Cs4ZrTe4 (C2/c) by r2SCAN+rVV10 -> E_f -1.29 eV atom⁻¹
orthorhombic Ti2GaSi3(015) surface (Amm2, no. 38) by r2SCAN -> surface energy 1.83 J/m^2
Ba5PbBi2 (Cmcm) by r2SCAN -> magnetic moment 0.00 μB/atom
monoclinic SrBi2(011) surface (P2_1/m, no. 11) by r2SCAN+rVV10 -> work function 4.08 eV
orthorhombic MgSeO3 (magnesium selenite) (Pnma, no. 62) by r2SCAN+rVV10 -> magnetic moment 0.00 μB/atom
monoclinic Ca7PbNb16O32 (Cm, no. 8) by r2SCANh -> computed Eg 1.79 eV
orthorhombic TaV2C (Cmcm, no. 63) by r2SCAN -> elongation of the equilibrium crystal habit 1.02, ECS flatness 1.14, area fraction of the dominant facet family in the Wulff shape 18 %, area-weighted mean surface energy from the Wulff construction 3.15 J/m^2, energy of formation for a particle 5 nanometres in size -0.150 eV atom⁻¹, equilibrium crystal shape (ECS) sphericity Ψ 0.96
orthorhombic Ir3Zn (Imm2, no. 44) by PBEsol -> computed Eg 0.00 eV
monoclinic InWO4(100) surface (P2/c, no. 13) by r2SCAN (remark: perhaps lowered by a distortion) -> surface energy 0.19 J/m^2
tetragonal CaLaAlO4 (I4mm, no. 107) by LDA -> D_calc 5.53 g/cm^3, E_hull (compound itself excluded from the hull) 37 meV per atom
BiCuTe2 (Pnma) by r2SCAN+rVV10 -> Eb (hydrogenic donor) 4.6 meV, orbit radius of a donor electron in the hydrogenic model 49.9 Å, effective static dielectric constant seen by a point charge 31.2
Na2SiO3 (Cmc21) by HSE06 -> V/N 12.9 Å³ per atom [measured: volume = 12.58 Å³/atom (diffraction)]
monoclinic Rb2TeO3 (rubidium tellurite) (C2/m, no. 12) by r2SCAN -> V/N 23.4 Å³ per atom [measured: volume = 22.73 Å³/atom (diffraction)]
tetragonal Nd5AsS4 (I4/m, no. 87) by r2SCAN -> shear modulus 45 GPa, Young's modulus E 116 GPa
Na2ReBr6 (R-3), (10-14) surface by r2SCAN+rVV10 -> surface energy 0.20 J/m^2
AgAl3As2Te2 (P-4m2) by r2SCAN+rVV10 -> D_calc 4.69 g/cm^3, E_hull (compound itself excluded from the hull) 32 meV per atom, atomisation energy per atom 3.66 eV atom⁻¹